Q: What does HSE06+D3(BJ)-ATM give for trigonal Ga12Te9SeS2 (No. 157) (remark: doubtful: it includes the strain energy of another functional's geometry)?
A: The E_mix (ref. Ga4Te3Se and Ga4Te3S, both P3m1) is -1.007 meV per atom.

Task: estimate the LAK result for the (001) surface of anatase-type SnO2 (I41/amd) (15.6 Å film) (remark: doubtful: it includes the strain energy of another functional's geometry).
Answer: surface energy σ 1.74 J m-2

Q: What does PBEsol give for the (11-20) face of cubic elemental sulfur (S) (No. 221) (12.5 Å slab)?
A: The E_vac − E_F is 5.18 eV.
In the lab, S (Fddd) shows a work function of 5.4 eV.

Task: estimate the PBEsol result for a neutral Ti-on-Zr antisite (site 2 of 3) in Zr3Ti5N4 (Amm2) (24-atom cell).
Answer: DOS within ~0.4 eV of E_F 0.549 states/eV per atom

Task: estimate the PET-OMat-S+D3(BJ) (machine-learned potential) result for monoclinic ordered W0.75Mo0.25Se0.75S0.75Te0.5 (No. 6).
Answer: V/N 20.3 Å³/atom

Q: What does r²SCAN give for substitutional Sb on the S site (site 1 of 2) in orthorhombic lithium bisulfide (LiHS) (No. 26) (1 out of 8)?
A: The a is 6.078 angstrom, the lattice constant b is 4.153 angstrom, the unit-cell edge length c is 7.896 angstrom, the mean separation between the doped site and its nearest neighbour (NN) is 1.710 angstrom and the lattice volume change on a per-atom basis is 6.446 %.

Q: What does PW91 give for the (0 0 1) face of stishovite (silicon(IV) oxide) (No. 136) (5.4 Å slab)?
A: The theoretical VBM–CBM gap is 4.25 eV.
Experimentally, bulk SiO2 (P42/mnm) has an optical gap of 8.75 eV (single crystal, 290 K, optical absorption threshold).

Task: estimate the HSE06 result for hexagonal KZnAs (No. 194).
Answer: theoretical largest energy gap near the Fermi level 1.300 eV and theoretical energy gap between occupied and unoccupied states 1.300 eV

Q: What does HSE06@PBE give for a neutral Mo antisite on the W site (next to 4 S and 2 Se) in monoclinic ordered W0.5Mo0.5SSe (No. 6) (24-atom supercell) (remark: doubtful: the step to a band edge, which was taken from another method's bands, may not hold here)?
A: The theoretical largest energy gap near the Fermi level is 1.248 eV and the theoretical energy gap between occupied and unoccupied states is 1.248 eV.
When W0.5Mo0.5SSe (alloy, P63/mmc) is measured, the optical gap is 1.74 eV (nanostructure, UV-Vis absorbance).

Q: What does PBEsol give for a film with its surfaces parallel to the (100) planes of tungsten monophosphide (WP) (around 8 angstroms thick, outermost phosphorus swapped out for bismuth)?
A: The E_vac − E_F is 4.41 eV.

Task: estimate the PBE result for the (11-20) surface of alpha-Ti (P63/mmc) (8.7 Å film).
Answer: E_vac − E_F 3.22 eV
In the lab, Ti (P63/mmc) shows a work function of 4.3 eV.

Task: estimate the r²SCAN result for a neutral Lu vacancy in fluorite-type lutetium dihydride (No. 225) (24-atom supercell) (remark: doubtful: the average over energy may be far from the value at the Fermi level itself, and can even change the other way).
Answer: DOS within ~0.4 eV of E_F 0.180 states/eV per atom